We ran PBEsol+D3 on Mg$_2$RbKAs$_2$ (space group P4mm) and found that its formation energy is -0.8 eV per atom.
We ran DFT-LDA on SiCO$_4$ (space group P1) (remark: doubtful: it includes the strain energy of another functional's geometry) and found that its formation energy referenced to the P1 phases of SiO$_2$ and CO$_2$ is 22.43 meV/atom.
As measured, BiSb3Te6 (alloy, R-3m) has a band gap of 0.17 eV (FTIR absorption edge). When BiSb$_3$Te$_6$ (space group Pm) is calculated with HSE06+D3(BJ), the computed E$_g$ is 0.6 eV.
We ran DFT (PBEsol) on Cu$_3$Au (space group Pmm2) (on the lattice of AuAg3) and found that its average nearest-neighbour interatomic distance is 2.733 angstrom and its mean distance between the copper site and the 12 closest atoms is 2.865 angstrom.
When unstrained BP (F-43m) is measured, the volume is 11.68 Å³/atom (diffraction). We ran DFT (PBEsol) on zinc-blende boron monophosphide (space group F-43m) (-1.2% uniaxial strain along [001]) and found that its volume per atom is 11 Å³ per atom.
We ran optPBE-vdW on AgMgCsSe$_2$ (space group Cmme) and found that its lowest zone-centre optic mode frequency (negative when imaginary) is 28.15 cm⁻¹.
We ran DFT-LDA on SnAgAu (space group F-43m) and found that its mean density of states in a window of roughly ±0.2 eV centred on E$_F$ is 0.360 states/eV per atom, its Fermi-surface average of v$_F$ is 11.39 10⁵ m/s, its Hill-averaged shear modulus G$_H$ is 5.75 GPa, its VRH-averaged elastic modulus E is 16.92 GPa, its elastic stiffness constant C$_{11}$ is 106.4 GPa and its elastic stiffness constant C$_{12}$ is 100.1 GPa.
When Lu4S2TeSeH4 (space group C2/m) is calculated with DFT (PBEsol), the polycrystalline transverse sound velocity is 2.898 km s⁻¹ and the Debye temperature from elastic constants is 385.7 K.
We ran r2SCANh on double perovskite barium magnesium tungstate and found that its computed smallest direct gap is 4.180 eV.
We ran r2SCAN+rVV10 on Zn$_2$Ni$_3$Fe$_3$C$_2$ (space group Fmmm) and found that its volume per atom is 11 Å³ per atom.
We ran HISS on Pb$_5$SnS$_2$Se$_4$ (space group C2/m) and found that its computed E$_g$ is 0.6 eV.
We ran HSE06 hybrid DFT on K3AlP2 (space group Ibam) (+2.4% biaxial strain in the (001) plane) and found that its computed smallest direct gap is 1.405 eV.
We ran r2SCAN meta-GGA on Cd$_2$CaLi$_2$Te$_4$ (space group C2/m) and found that its low-frequency dielectric constant is 15.
We ran r2SCAN meta-GGA on Sr2CaInN3 (space group P4/mmm, #123) and found that its volume per atom is 19 Å³ per atom.
When TaVGa2 (space group Amm2) (+1.6% biaxial strain in the (001) plane) is calculated with r2SCAN meta-GGA, the volume per atom is 16 Å³ per atom.
When PbSiO$_4$ (space group P2/c) is calculated with PBE0, the computed smallest direct gap is 3.095 eV.
We ran r2SCANh on SrVF6 (space group R-3m) (+1% biaxial strain in the (11-20) plane) and found that its magnetic moment is 0.1 Bohr magnetons per atom.
We ran DFT-LDA on InRbO$_2$ (space group R-3m) (-1.5% uniaxial strain along [0001]) and found that its ΔE vs. the undeformed cell is 1.819 meV/atom and its stress along the uniaxial loading direction (positive for tension) is -2.579 GPa.
When Mg2SiGeO6 (space group C2/m) is calculated with MACE-MPA-0+D3(BJ) (machine-learned potential), the Hill-averaged shear modulus G$_H$ is 94.42 GPa, the VRH-averaged elastic modulus E is 244.4 GPa, the maximum zone-centre phonon frequency ω$_{max}$ of the modelled cell is 772.2 cm⁻¹, the formation energy referenced to the Cmcm phases of MgSiO$_3$ and MgGeO$_3$ is 5.698 meV/atom, the VRH Poisson's ratio is 0.294 and the longitudinal sound speed in the polycrystalline material is 8.318 km s⁻¹.
As measured, unstrained SiO2 (hexagonal quartz-like) has a density of 2.65 g/cm³. As measured, unstrained SiO2 (β-cristobalite, I-42d) has a = 5.07, c = 7.17 Å. When β-cristobalite silicon(IV) oxide (space group I-42d) (+3% biaxial strain in the (100) plane) is calculated with r2SCAN meta-GGA, the c-axis lattice parameter is 7.545 angstrom, the mass density is 2.061 g/cm3, the average nearest-neighbour interatomic distance is 1.614 angstrom, the shortest Si–neighbor distance in the first coordination shell is 1.612 angstrom and the maximum first-shell Si–neighbour separation r$_{max}$ is 1.617 angstrom.
We ran DFT (PBEsol) on Rb3K3OSe2 (space group Fmm2) (on the lattice of Rb3K3OTe2) (remark: without LO-TO splitting) and found that its highest Γ-point phonon frequency is 318 cm⁻¹.
When VAg3Cu2 (space group P4/mmm) is calculated with r2SCAN meta-GGA (remark: not the ground state; doubtful), the volume per atom is 15 Å³ per atom.
When AlCdCrF$_6$ (space group P312) (on the lattice of CrCdInF6) is calculated with DFT-LDA (remark: doubtful: it relaxed to a cell whose proportions differ from the given one's by over 8%), the magnetic moment is 0.3 Bohr magnetons per atom.
We ran HSE12s on CuTa$_2$ (space group I4/mmm) and found that its mean density of states in a window of roughly ±0.2 eV centred on E$_F$ is 0.691 states/eV per atom and its Fermi-surface average of v$_F$ is 5.219 10⁵ m/s.
When InAl3P4 (space group Amm2) (at 3 GPa) is calculated with DFT (PBEsol) (remark: without LO-TO splitting), the highest Γ-point phonon frequency is 451 cm⁻¹.
When GaGd$_3$O$_6$ (space group R3) is calculated with MACE-MPA-0 (machine-learned potential), the formation energy is -3.1 eV per atom.
We ran DFT (PBEsol) on HgZnBeTe$_3$ (space group Cc) and found that its lowest zone-centre optic mode frequency (negative when imaginary) is 31.72 cm⁻¹.
When ZnCd$_3$SeTe$_3$ (space group R3m) (-0.75% biaxial strain in the (10-10) plane) is calculated with r2SCAN meta-GGA, the volume per atom is 32 Å³ per atom.
When Au5AgSi (space group P4/mmm) is calculated with HISS+SOC, the computed E$_g$ is 0.0 eV.
When TiZrHf$_2$N$_4$ (space group P-6m2) is calculated with r2SCAN+D3(BJ)-ATM+SOC, the mean density of states in a window of roughly ±0.2 eV centred on E$_F$ is 0.267 states/eV per atom.
We ran HSE06 hybrid DFT on Sr$_3$Ba$_3$As$_2$PBr$_3$ (space group Cm) (+3.6% biaxial strain in the (010) plane) and found that its computed E$_g$ is 2.0 eV.
When Mo$_2$W$_2$S$_7$Se (space group P3m1) (+0.75% biaxial strain in the (0001) plane) is calculated with r2SCAN+D3(BJ), the ΔE vs. the undeformed cell is 1.849 meV/atom and the direction-averaged in-plane stress σ$_{ip}$ (positive for tension) is 2.141 GPa.